{"formula": "ordered Cd0.5Hg0.5S", "sg": "P-4m2, #115", "case": "-2.25% biaxial strain in the (001) plane", "xc": "MACE-MPA-0 (machine-learned potential)", "mean atomic volume [Å³/atom]": 26}
{"formula": "Co4SnP8", "sg": "I4_1/a, #88", "xc": "GGA-PBE", "magnetic moment per atom [μ_B/atom]": 0.0}
{"formula": "CoCuSbP", "sg": "P3m1, #156", "case": "+2% biaxial strain in the (11-20) plane", "xc": "GGA-PBE", "N(E) within ~0.2 eV of EF [states/eV per atom]": 0.542, "Fermi velocity averaged over the Fermi surface [10⁵ m/s]": 4.948, "strain-induced change in total energy [meV/atom]": 4.987, "direction-averaged in-plane stress σip (positive for tension) [GPa]": 2.550}
{"formula": "GdRu4Ga8", "sg": "I4/mmm, #139", "xc": "PET-OMat-S (machine-learned potential)", "single-crystal elastic constant C44 [GPa]": 62.15}
{"formula": "Ta2NbN3", "sg": "P-6", "case": "+2% biaxial strain in the (10-10) plane, other dimensions held", "xc": "GGA-PBE", "strain-induced change in total energy [meV/atom]": 19.67, "direction-averaged in-plane stress σip (positive for tension) [GPa]": 13.04}
{"formula": "titania-B", "xc": "GGA-PBEsol", "computed minimum vertical band gap [eV]": 2.995, "observed": "TiO2 (anatase, I41/amd): smallest direct gap 3.98 eV (experiment quoted from earlier work)"}
{"formula": "ordered MgCuS1.25Se0.75", "sg": "R3m, #160", "xc": "GGA-PBEsol", "ρ_calc [g/cm^3]": 3.752, "mean distance to the closest neighbouring atom [Å]": 2.336, "cell length a [Å]": 3.856, "unit cell dimension c [Å]": 77.19, "⟨d⟩ from the Cu site to its 4 NNs [Å]": 2.308}
{"formula": "trigonal tellurium", "case": "+0.5% biaxial strain in the (0001) plane", "xc": "GGA-PBE", "mean atomic volume [Å³/atom]": 35, "observed": "unstrained Te (P3121): volume 33.99 Å³/atom (diffraction)"}